Calculated properties

r2SCAN+D3(BJ) predicts that a two-dimensional crystal of SbP (+3% biaxial strain in its plane) (remark: doubtful) has an electron affinity of 4.18 eV.
rev-vdW-DF2 predicts that monoclinic TaPtS4 [P2/m, monoclinic] has an electronic DOS in a window of about ±0.2 eV centered on the Fermi energy of 0.560 states/eV per atom.
r2SCAN meta-GGA predicts that monoclinic WAs2 [C2/m, monoclinic] (on the lattice of NbAs2) has an average nearest-neighbor distance ⟨dNN⟩ of 2.610 Å and an average distance from the W site to its 11 nearest neighbors of 2.858 Å.
optB88-vdW gives cubic HfCuAl [F-43m, cubic] (remark: without LO-TO splitting) a maximum zone-center phonon frequency (no LO-TO splitting) of 283 cm^-1.
PBE+D3(BJ) predicts that SnSiO4 [C2] (remark: doubtful) has a directional harmonic mean hole mass ⟨1/mh*⟩⁻¹ of 6.622 m_e.
DFT (PBE) gives trigonal LaTiY2O6 [P3m1, trigonal] (on the lattice of LaLuY2O6) a N(EF) of 0.286 states/eV per atom, a spin polarisation of the electronic states near the Fermi level of 100 % and a max. atomic spin moment ms of 0.882 Bohr magnetons.
HSE06@PBE predicts that alpha-cristobalite SiO2 has a calculated lowest direct band-gap energy E_dir of 7.330 eV. As measured, SiO2 (P42/mnm) has an optical gap of 8.75 eV (single crystal, 290 K, optical absorption threshold).
PET-OMat-S (machine-learned potential) gives Ga2AlBP4 [R3m] a heat of formation of -0.29 eV atom⁻¹.
DFT (PBEsol) predicts that tetragonal MnFePt2 [P4/mmm, tetragonal] has a heat of formation of -0.29 eV atom⁻¹.
DFT-LDA gives monoclinic Ag5CuGe2 [Pm, monoclinic] a calculated band gap of 0.00 eV.
DFT (PBEsol) gives orthorhombic Ti2CoNiSi2 [Amm2, orthorhombic] (-3% biaxial strain in the (010) plane) a calculated band gap of 0.00 eV.
DFT (PBE) gives PdNi6AuIn4 [Pmm2] (+0.8% biaxial strain in the (001) plane) a lattice parameter a of 4.455 Å, a lattice parameter b of 5.234 Å, a c of 8.816 Å, a ρ of 9.007 g/cm3, an average nearest-neighbor distance ⟨dNN⟩ of 2.569 Å and a shortest Pd–neighbor distance in the first coordination shell of 2.536 Å.
HSE06 hybrid DFT predicts that tetragonal ordered Sn0.2Si0.3Ge0.5 [I-4m2, tetragonal] (+1.2% biaxial strain in the (001) plane) has a calculated band gap of 0.68 eV.
r2SCAN meta-GGA gives rock-salt PbSe (+2% biaxial strain in the (001) plane, other dimensions held) an average nearest-neighbor distance ⟨dNN⟩ of 3.085 Å, a shortest Pb–neighbor distance in the first coordination shell of 3.085 Å and a longest center-to-vertex distance in the Pb coordination polyhedron of 3.147 Å.
r2SCAN meta-GGA predicts that Pt6GaSb [P4/mmm] has an average volume per atom of 15.8 A^3/atom.
DFT (PBE) gives tridymite-type AlPO4 [P63mc, hexagonal] (+2.4% biaxial strain in the (0001) plane) (remark: doubtful) a directional harmonic mean hole mass ⟨1/mh*⟩⁻¹ of 1.826 m_e and an E_strain of 13.04 meV atom⁻¹.